Q: What does PBEsol give for Ga2SbN2As [P3m1] (remark: without LO-TO splitting)?
A: The highest phonon wavenumber at q = 0 (without LO–TO splitting) is 560 cm-1.

Task: estimate the r2SCAN result for cubic WMnFeAl [F-43m, No. 216] (+2% biaxial (001) strain at constant perpendicular cell length).
Answer: wavenumber of the lowest-lying optical phonon at the Brillouin zone centre (negative if imaginary) 170.5 cm-1

Task: estimate the r2SCAN+D3(BJ) result for LuNbO4 [P2/c].
Answer: volume per atom 12 Å3/atom

Q: What does r2SCAN give for cubic KPN2 [Fd-3m, No. 227] (remark: without LO-TO splitting)?
A: The highest phonon wavenumber at q = 0 (without LO–TO splitting) is 1342 cm-1.

Task: estimate the PBEsol result for monoclinic Y2La2ON3 [Pm, No. 6].
Answer: compression modulus 150 GPa

Q: What does r2SCAN give for trigonal La2O3 (lanthanum oxide) [P-3m1, No. 164] (P = 8 GPa) (remark: without LO-TO splitting)?
A: The highest phonon wavenumber at q = 0 (without LO–TO splitting) is 465 cm-1.
As measured, La2O3 (P-3m1) at ambient pressure has a highest zone-centre phonon of 408 cm⁻¹ (single crystal, Raman spectroscopy).

Task: estimate the HSE06+D3 result for YClBr2 [C2/m].
Answer: calculated VBM–CBM gap 5.3 eV

Q: What does PET-MAD-S 1.6 (machine-learned potential) give for tetragonal YScCdAg [P4mm, No. 99]?
A: The compression modulus is 67 GPa.

Task: estimate the r2SCAN+rVV10+SOC result for RuSF [P3m1].
Answer: net magnetic moment μ 0.3 μB/atom

Task: estimate the PBEsol result for cubic TiIr3 [Pm-3m, No. 221] (lattice fixed to that of TiNi3).
Answer: wavenumber of the lowest-lying optical phonon at the Brillouin zone centre (negative if imaginary) 208.8 cm-1, EPC constant λ 0.256 and 300 K electron mean free path 18.39 nm

Task: estimate the HSE06+D3(BJ) result for rhombohedral NbTe2 (niobium ditelluride) [R3m, No. 160].
Answer: volume per atom 24 Å3/atom
When NbTe2 (C2/m) is measured, the volume is 26.20 Å³/atom (diffraction).

Q: What does r2SCAN give for FrLuTe2 [P63/mmc]?
A: The wavenumber of the lowest-lying optical phonon at the Brillouin zone centre (negative if imaginary) is 24.74 cm-1, the average ε∞ is 6.046, the zero-frequency electronic refractive index (directional average) is 2.459 and the optical birefringence (extraordinary minus ordinary) is -0.180.

Q: What does HSE06 give for tetragonal SrGaN [P4/nmm, No. 129] (uniaxial [100] strain of -1%)?
A: The wavenumber of the lowest-lying optical phonon at the Brillouin zone centre (negative if imaginary) is 59.19 cm-1.

Q: What does rVV10 give for SbSBr [C2/m] (at 8 GPa)?
A: The volume per atom is 23 Å3/atom.
As measured, SbSBr (Pnma) at ambient pressure has a volume of 26.75 Å³/atom (diffraction).

Q: What does r2SCAN give for monoclinic NaCd2ScSe3S [Cm, No. 8] (remark: without LO-TO splitting)?
A: The highest phonon wavenumber at q = 0 (without LO–TO splitting) is 343 cm-1.

Task: estimate the r2SCAN result for TiNbGaAl [Pmmm].
Answer: maximum distance from Al to its first-shell neighbors 2.861 Å